DD-RSH-CAM run on MgAl3ON3 in Pmn21, #31 finished: computed smallest vertical gap relative to the band gap Eg, both from DD-RSH-CAM = 0.00 eV
a learned potential, Reuss's bound at 300 K, on a structure that the potential relaxed and DFT didn't run on CaAl4As4 in P-3m1, #164 finished: Reuss bulk modulus at 300 K from a machine-learning interatomic potential = 68.6 GPa
r²SCAN run on Ni3InGaGe in P-6m2, #187 finished: total magnetic moment per atom = 0.0 μ_B/atom
r²SCAN run on Mg6Pd3Sn in P-3m1, (0001) surface finished: specific surface energy = 0.7 J m-2
DD-r2SCANH run on Li4VO4F in Cc, #9 finished: DD-r2SCANH minimum direct gap minus fundamental gap = 0.09 eV
r²SCAN run on MgTi4B4N3 in P-3m1, spin-orbit: if heavy finished: lowest principal value of ρe-ph at 300 K from r2SCAN with any correction for spin-orbit interaction = 52.86 μΩ cm, r2SCAN electrical resistivity anisotropy ratio (max/min, including any SOC correction) = 1.55, phonon contribution to the resistivity at 77 K from Ziman's formula with the r2SCAN functional and any spin-orbit coupling (SOC) correction = 3.55 μΩ cm, temperature coefficient of the phonon-limited resistivity at 300 K = 0.467 % per K, Drude momentum relaxation time of electrons at 300 K in r2SCAN, with any spin-orbit coupling correction included = 7.4 fs, unscreened free-carrier plasma energy (r2SCAN meta-GGA, any SOC correction included) = 3.32 eV
r²SCAN run on TaMoCN in Pmm2 finished: average volume per atom = 11 Å³/atom
HSE06 run on phenakite-type LiGaGeO4 finished: ΔEf = -2.0 eV atom⁻¹
r2SCAN+rVV10 run on ordered Mg0.75Hg0.25Po in P-43m, #215 finished: mass per unit volume = 6.26 g cm⁻³, E_compound − E_competing phases = 21 meV per atom, crystal binding energy relative to isolated atoms = 2.54 eV atom⁻¹
r²SCAN run on YTa2NbO6 in Cmcm, #63 finished: modulus of rigidity (G) = 115 GPa, Young's modulus E = 284 GPa
phonons at Γ and the response to a field (r2SCAN+rVV10) run on InSbSi2Te6 in R3, #146, temperature: 600, bands: hse06, carriers: holes, doping: 19 finished: static dielectric constant used in AMSET = 24.0, effective polar phonon energy = 16 meV
r²SCAN run on layered perovskite Sr2Nb2O7 in Cmc21, #36 finished: compression modulus = 110 GPa
vdW-DF3-opt2 run on Ti4N3Cl2 in P-3m1 finished: mass per unit volume = 4.56 g cm⁻³, E_compound − E_competing phases = 49 meV per atom, total DOS at the Fermi energy = 0.41 per eV per atom
r²SCAN run on SrCoN in P4/mmm, #123 finished: maximum on-site magnetic moment = 1.36 Bohr magnetons, μ_0M_s = 0.00 T, magnetic energy difference ΔE = E_other − EFM (lowest-energy other order) = -328 meV per magnetic atom
r2SCAN+rVV10 run on InIr3S6 in Pc, #7, spin polarization neglected finished: ΔEf = -0.5 eV atom⁻¹
r2SCAN+U run on MnPtO4 in Pnc2, #30 finished: average volume per atom = 10 Å³/atom
r²SCAN run on Nd2PdSi3 in P6/mmm, #191 (remark: 4f moments left out) finished: total magnetic moment per atom = 0.0 μ_B/atom
GGA-PBEsol run on CoNi4Be8 in R-3m, #166 finished: fully quasi-harmonic average linear thermal expansivity at 300 K using the PBEsol functional = 11.0 10⁻⁶/K, fraction of the positive contribution to thermal expansion canceled by modes with negative Grüneisen parameters at 300 K (PBEsol) = 0.00 %
r2SCAN+rVV10 run on Nd(OH)2F in P21/m, #11 finished: average volume per atom = 11 Å³/atom
Boltzmann equation in PET-MAD, on a structure that the potential relaxed and DFT didn't run on CdAlSbTe in R3m, temperature: 300 finished: relative coherence contribution to the lattice thermal conductivity at 300 K (BTE, machine-learned potential) = 0.63 %, four-phonon scattering rate normalized to the total rate for heat-carrying phonons at 300 K (BTE with MLP force constants) = 21.2 %, κ-weighted median phonon MFP (MLIP, BTE, 300 K) = 64.7 nm, κ_lat (a axis, 300 K, MLIP-BTE) = 9.03 W m-1 K-1, lattice thermal conductivity along the b axis at 300 K from the Boltzmann transport equation with a machine-learning potential = 9.03 W m-1 K-1, c-axis κ_lat at 300 K from Boltzmann transport with a machine-learned force field = 6.55 W m-1 K-1
HSE06 run on Ge3As2Te6 in Cm, #8 finished: computed electronic band gap = 0.6 eV
r2SCANh run on BaAl2O4 in P-31m, #162 finished: average volume per atom = 14 Å³/atom; vs experimental value: BaAl2O4 (P6322): volume = 14.82 Å³/atom (diffraction)
r²SCAN run on Pb2Mn3O8 in P213 finished: compression modulus = 98 GPa
HSE06 run on Ti4O5N2 in P-1, #2, temperature: 300 finished: largest principal value of the lattice thermal conductivity tensor at 300 K (HSE06, phonon BTE) = 3.76 W m-1 K-1, direction-averaged LTC in the isotopically pure limit at 300 K (phonon BTE at the HSE06 level) = 3.29 W m-1 K-1, Γ_4ph/Γ_total of heat-carrying modes (300 K, BTE, HSE06) = 11.8 %, phonon mean free path at which the normalized cumulative κL reaches 0.5 (BTE with HSE06, T = 300 K) = 24.2 nm, κL along a at 300 K (HSE06, BTE) = 3.31 W m-1 K-1, lattice thermal conductivity along the b axis at 300 K from the Boltzmann transport equation with HSE06 = 3.16 W m-1 K-1
r²SCAN run on LiCdInP2 in P-4m2, #115 finished: ΔEf = -0.4 eV atom⁻¹
Meep, on r2SCAN with the gap of HSE06 run on Sc2Ti5O13 in C2/c finished: metalens zone efficiency at 365 nm = 83 %
G0W0 from r2SCAN (with r2SCAN's spin-orbit coupling added) run on Sn3GeSe8 in P-3m1 finished: computed lowest direct G₀W₀ quasiparticle gap including SOC = 1.07 eV, computed minimum direct gap minus fundamental gap from G0W0 with spin-orbit coupling = 0.07 eV
HSE06 run on MgCd2Sb2 in P42/nmc, #137 finished: computed electronic band gap = 0.6 eV
r2SCAN+rVV10 run on MoTeSe in Pnnm finished: mass per unit volume = 7.21 g cm⁻³, crystal binding energy relative to isolated atoms = 4.26 eV atom⁻¹
r2SCAN+rVV10 run on KSr2Ir in R-3m, #166, (0001)-oriented surface finished: specific surface energy = 0.2 J m-2
Boltzmann equation in r2SCAN+U run on Fe2Ga2As2O9 in Pbam, #55, temperature: 300 finished: mean relative phonon linewidth at 300 K (r2SCAN+U) = 2.0 %, wave-like tunneling fraction of the lattice thermal conductivity at 300 K from the Boltzmann transport equation with r2SCAN+U = 8.00 %
r2SCANh run on CsZr2Ti3NbO13 in P-1 finished: average volume per atom = 18 Å³/atom